MgPr2Ni2 (P4/mbm): theory against experiment

### Lattice constant c
| source | value | notes |
|---|---|---|
| expt. | 3.852 Å | X-ray diffraction |
| DFT-PBE | 3.915 Å | calculated |

### Lattice constant a
| source | value | notes |
|---|---|---|
| expt. | 7.544 Å | X-ray diffraction |
| DFT-PBE | 7.523 Å | calculated |